{"formula": "Tl2PbSnI6", "sg": "P4/mmm, No. 123", "xc": "GGA-PBE", "volume [Å³/atom]": 49.9}
{"formula": "ScIn2GaO6", "sg": "P-6m2, No. 187", "xc": "GGA-PBE", "lattice constant a [Å]": 3.422, "lattice constant c [Å]": 12.41, "density [g/cm³]": 5.810, "mean distance to the nearest neighbour [Å]": 2.057}
{"formula": "HfZr2SiO8", "sg": "Pmm2, No. 25", "xc": "GGA-PBEsol", "calculated smallest direct gap [eV]": 1.760}
{"formula": "W3GeSi5", "sg": "Fmm2, No. 42", "xc": "GGA-PBE", "remark": "doubtful", "density of states within about 0.2 eV of the Fermi level [states/eV per atom]": 0.108}
{"formula": "Eu3Ni4Ga4", "sg": "I-43m, No. 217", "xc": "PBE+U", "lattice constant a [Å]": 7.524, "experiment": "a = 7.505 Å (diffraction)"}
{"formula": "Ba2LaAu3O7", "sg": "Pmmm, No. 47", "xc": "LAK", "calculated band gap [eV]": 0.00}
{"formula": "perovskite RbFeF3", "xc": "PET-OMat-S (machine-learned potential)", "remark": "not the ground state", "volume [Å³/atom]": 15.3}
{"formula": "MoP", "sg": "P-6m2", "case": "+3.38% shear strain between [1-100] and [11-20]", "xc": "PW91", "density of states within about 0.2 eV of the Fermi level [states/eV per atom]": 0.409, "mean Fermi velocity [10⁵ m/s]": 5.959}
{"formula": "ScBi2FeO6", "sg": "R3, No. 146", "xc": "r²SCAN", "remark": "not the ground state", "largest spin moment on one atom [μB]": 3.856}
{"formula": "PtPdSn8", "sg": "C222", "xc": "WC", "density of states within about 0.2 eV of the Fermi level [states/eV per atom]": 0.347}
{"formula": "Ag5PS4Cl2", "sg": "Amm2, No. 38", "case": "uniaxially strained by +3% along [001], zero transverse strain", "xc": "PBE+D3", "electron effective mass [m_e]": 0.24}
{"formula": "2H-AlP", "xc": "GGA-PBEsol", "density [g/cm³]": 2.351, "mean distance to the nearest neighbour [Å]": 2.367, "lattice constant a [Å]": 3.862, "lattice constant c [Å]": 6.339, "mean distance from the P site to its 4 nearest neighbours [Å]": 2.369, "experiment": "AlP (zincblende, F-43m): density 2.424 g/cm³ (calculated from unit cell)"}